Task: estimate the PET-MAD-S 1.6+D3(BJ) (machine-learned potential) result for rubidium hexaiodoplatinate (Rb$_{2}$PtI$_{6}$) [Fm$\bar{3}$m, No. 225] (under biaxial strain of +3% in the (001) plane, other dimensions fixed).
Answer: energy relative to the unstrained cell 6.038 meV/atom and mean in-plane stress, positive in tension 0.739 GPa

Task: estimate the optB88-vdW result for WSeTe [P6$_{3}$mc, No. 186].
Answer: volume 23.6 Å³/atom

Q: What does TPSS give for Mg$_{3}$Sn$_{2}$O$_{5}$ [I4/mmm, No. 139]?
A: The mean electron effective mass is 0.29 m_e.

Q: What does DFT-PBEsol give for LaYAl$_{2}$O$_{6}$ [R32, No. 155] (biaxially strained by -2.4% in the (0001) plane)?
A: The lattice constant a is 5.182 Å, the lattice constant c is 13.02 Å, the density is 6.217 g/cm³, the mean distance to the nearest neighbour is 1.956 Å, the shortest distance from La to its first shell of neighbours is 2.372 Å and the longest distance from La to its first shell of neighbours is 2.372 Å.

Task: estimate the PET-OMat-S (machine-learned potential) result for PbMgSeTe [R3m, No. 160].
Answer: lowest optical phonon at the zone centre (negative if imaginary) 58.77 cm⁻¹

Q: What does PET-OMAD-S (machine-learned potential) give for CSi3 [P3m1] (+0.5% uniaxial strain along [0001])?
A: The volume is 14.5 Å³/atom.

Task: estimate the DFT (LDA) result for CdZn$_{2}$Se$_{3}$ [P3m1, No. 156].
Answer: computed smallest direct gap 0.537 eV

Task: estimate the DFT-PBE result for HgCd3S4 [Cm] (on the lattice of HgZn3S4).
Answer: hole mass (harmonic mean over directions) 0.332 m_e

Q: What does DFT-PBEsol give for HfTi$_{3}$Si$_{4}$ [P2$_{1}$/m, No. 11] (P21/m ordering, 40% unlike pairs)?
A: The density of states within about 0.4 eV of the Fermi level is 0.390 states/eV per atom.

Task: estimate the DFT-PBE result for YScSi$_{2}$O$_{7}$ [C2, No. 5] (remark: doubtful).
Answer: mean distance from the Y site to its 6 nearest neighbours 2.293 Å

Q: What does CHGNet 0.3.0 (machine-learned potential) give for La$_{2}$NiAlO$_{6}$ [P4/mmm, No. 123]?
A: The volume is 11.3 Å³/atom.

Task: estimate the MACE-MPA-0 (machine-learned potential) result for LuBiAl$_{2}$O$_{6}$ [P4/mmm, No. 123].
Answer: volume 10.4 Å³/atom

Q: What does SevenNet-l3i5 (machine-learned potential) give for EuGaO$_{3}$ [C2/m, No. 12] (remark: without LO-TO splitting)?
A: The highest zone-center phonon frequency is 588 cm-1.

Task: estimate the PET-OMat-S (machine-learned potential) result for CrTiTaN$_{3}$ [P$\bar{3}$m1, No. 164].
Answer: volume 9.7 Å³/atom

Task: estimate the PBE+D3(BJ) result for MgHgCl$_{4}$ [P$\bar{4}$m2, No. 115].
Answer: volume 27.0 Å³/atom

Q: What does PBE+D3 give for RbAu$_{2}$Br$_{3}$ [Cmcm, No. 63]?
A: The mean electron effective mass is 0.44 m_e.

Task: estimate the GLLB-SC result for LiAsO3 [R-3c] (+1% biaxial strain in the (0001) plane).
Answer: mean electron effective mass 0.55 m_e

Q: What does MACE-MPA-0 (machine-learned potential) give for Hf$_{4}$TiCN$_{4}$ [R3m, No. 160]?
A: The formation energy is -1.66 eV/atom.

Task: estimate the DFT-PBEsol result for tetragonal copper cadmium tungsten oxide Cu₂CdWO₄ [I4mm].
Answer: volume 15.9 Å³/atom

Task: estimate the optB88-vdW result for NbMo$_{2}$ [I4/mmm, No. 139].
Answer: lowest optical phonon at the zone centre (negative if imaginary) 183.4 cm⁻¹

Task: estimate the MACE-MPA-0 (machine-learned potential) result for Cd4HgSSe4 [R3m] (at 6 GPa).
Answer: volume 26.5 Å³/atom

Q: What does revPBE give for La4Ni3O8 [I4/mmm] (+2% biaxial strain in the (001) plane, other dimensions held)?
A: The spin polarisation near the Fermi level is -55.70 % and the largest spin moment on one atom is 0.649 μB.

Q: What does vdW-DF-cx give for rhombohedral C2 Co1 Ni1 O6 [R3̄]?
A: The net magnetic moment is 0.10 μB/atom.

Q: What does PET-MAD-S 1.6 (machine-learned potential) give for GaAlNP [P3m1, No. 156]?
A: The lowest optical phonon at the zone centre (negative if imaginary) is 146.2 cm⁻¹.

Task: estimate the DFT-PBE result for HfZr$_{3}$CN$_{3}$ [R3m, No. 160] (biaxially strained by +1.2% in the (0001) plane).
Answer: lattice constant a 3.299 Å, lattice constant c 31.73 Å, density 8.432 g/cm³, mean distance to the nearest neighbour 2.296 Å, shortest distance from N to its first shell of neighbours 2.275 Å and longest distance from N to its first shell of neighbours 2.379 Å

Task: estimate the EAM (force field) result for Ti$_{2}$TaCu$_{3}$ [P3m1, No. 156].
Answer: elastic constant C11 94.65 GPa, elastic constant C12 144.1 GPa, elastic constant C13 54.32 GPa, elastic constant C33 174.9 GPa and elastic constant C44 26.57 GPa

Task: estimate the DFT-PBEsol result for Pb$_{3}$GeSn$_{2}$ [Imm2, No. 44].
Answer: volume 35.8 Å³/atom

Task: estimate the DFT-PBE result for Ir$_{5}$Sn$_{7}$ [I4mm, No. 107] (-1.5% uniaxial strain parallel to [001]).
Answer: volume 20.4 Å³/atom

Q: What does MACE-MPA-0 (machine-learned potential) give for hafnium germanate (HfGeO$_{4}$) [P2$_{1}$/c, No. 14]?
A: The volume is 11.1 Å³/atom.
In the lab, HfGeO4 (I41/a) shows a volume of 10.34 Å³/atom (diffraction).

Task: estimate the rigid-ion Morse (force field) result for SnGe$_{2}$SiO$_{8}$ [Pm, No. 6] (-4.5% uniaxial strain parallel to [010]).
Answer: volume 9.6 Å³/atom

Q: What does DFT-PBEsol give for bcc aluminum?
A: The density of states within about 0.2 eV of the Fermi level is 0.416 states/eV per atom and the mean Fermi velocity is 16.36 10⁵ m/s.

Q: What does DFT-PBEsol give for HfTaGe$_{2}$ [P4/mmm, No. 123]?
A: The volume is 18.3 Å³/atom.